First-principles data

1. La2Rh2In (P4/mbm), (100) surface, 3.8 Å film: DFT (PBEsol) γ_surf 1.11 J/m2
2. (110)-oriented tetragonal Mg2Rh surface (I4/mmm, tetragonal), 8.9 Å thin film: rVV10 (remark: doubtful: it includes the strain energy of another functional's geometry) γ_surf 1.41 J/m2
3. tetragonal Mo5Nb2Ti (I4/mmm, tetragonal): SCAN+rVV10 V/N 16.0 Å³/atom
4. CrPdAs (Pnma), (010) surface, 3.8 Å film: r2SCAN+rVV10 magnetic moment 1.25 μB/atom
5. rhombohedral ClHSZr (R3m, rhombohedral), 2D sheet, 1-layer slab: r2SCAN+D3(BJ) energy of cleavage 0.36 J/m2
6. Au3Mn, (0001)-oriented film, thickness ≈ 9 Å, Cu substituted for the outermost Au: DFT (PBEsol) magnetic moment 1.13 μB/atom
7. triclinic In3N2P (P1, triclinic), Ge dopant on a N site (site 3 of 4), 1 out of 8: HSE06 hybrid DFT (remark: doubtful: the moment doesn't fit the electron count, so bands are partly filled on this k-mesh) calculated HOMO-LUMO gap 0.000 eV, M_tot per cell 0.500 Bohr magnetons, largest atomic spin magnetic moment 0.191 Bohr magnetons
8. (101)-oriented tetragonal Al2CuSe4 surface (I-42m, tetragonal), 4.8 Å thin film: r2SCAN+SOC (remark: doubtful: it includes the strain energy of another functional's geometry) γ_surf 0.51 J/m2
9. AgAl6 (I4/mmm), (101) surface, 8.6 Å film: r2SCAN meta-GGA workfunction 3.92 eV
10. CdZn3Se3Te (R3m), neutral Zn-on-Te antisite, 32-atom cell: r2SCAN meta-GGA avg. 1NN radial relaxation around the defect (+ outward, − inward) -0.125 Å, largest displacement of a host atom 0.274 Å
11. orthorhombic AgCNO (Cmcm, orthorhombic): HSE06+D3 a 4.018 Å, lattice parameter b 10.82 Å, cell length c 5.857 Å [expt.: a = 3.88, b = 10.752, c = 5.804 Å (crystal structure redetermination, on the paper's own axes)]
12. (100)-oriented perovskite CuF3Rb surface (I4/mcm, tetragonal), 8.8 Å thin film: DFT (PBEsol) γ_surf 0.32 J/m2
13. trigonal Au2In3PtSc3 (P31m, trigonal), Cu dopant on an Au site, 1 out of 6: r2SCAN meta-GGA a 7.594 Å, cell length c 3.575 Å, mean distance between the dopant and its 9 nearest neighbours 2.863 Å, volume change per atom -0.831 %
14. (100)-oriented tetragonal Cs2I4Mg surface (I4/mmm, tetragonal), 5.8 Å thin film: PBEsol+D3 calculated electronic band gap 3.02 eV
15. NbAs2 (C2/m): CAM-B3LYP+SOC calculated largest energy gap near the Fermi level 0.434 eV, calculated HOMO-LUMO gap 0.434 eV [expt.: band gap 0 eV (a metal, no gap)]
16. Ta13W3 (Amm2), neutral H interstitial, 32-atom cell, W-rich: r2SCAN+D3(BJ) defect formation enthalpy ΔHf -0.57 eV
17. (010)-oriented monoclinic ClF2GeRb surface (P2_1/m, monoclinic), 9.0 Å thin film: vdW-DF-C09 electron affinity χ 2.13 eV
18. hexagonal CuKTe (P-6m2, hexagonal): DFT (PBEsol) effective mass of electrons 0.10 m_0
19. Hf2ZrS4Se2 (P3m1), Sb substituting for Se (next to 3 Hf), 1 in 8: r2SCAN+rVV10 calculated HOMO-LUMO gap 0.000 eV
20. monoclinic Se2Te (C2/m, monoclinic): HSE06+D3 (remark: doubtful: it relaxed to a cell whose proportions differ from the given one's by over 8%) calculated smallest valence-to-conduction band gap at the same k-point 1.570 eV, hole conductivity effective mass (directional harmonic mean) 0.282 m_0
21. tetragonal Mg2NiPd (P4/mmm, tetragonal), Cd dopant on a Mg site, 1 out of 16: r2SCAN+SOC density of states N(E) averaged over approximately EF ± 0.4 eV 0.353 states/eV per atom
22. (001)-oriented cubic RhSSb surface (P2_13, cubic), 9.0 Å thin film: DFT-LDA IP 5.09 eV
23. BaCa3Pd, (10-10) film, about 14 Å thick (on the ordered crystal's own axes), with Sr for the outermost Ba: r2SCAN meta-GGA density of states N(E) averaged over approximately EF ± 0.2 eV 0.771 states/eV per atom
24. Nb14ZnSn (P4/mmm), Ta substituting for Nb (site 1 of 5), 1 in 28: N12 density of states N(E) averaged over approximately EF ± 0.4 eV 1.107 states/eV per atom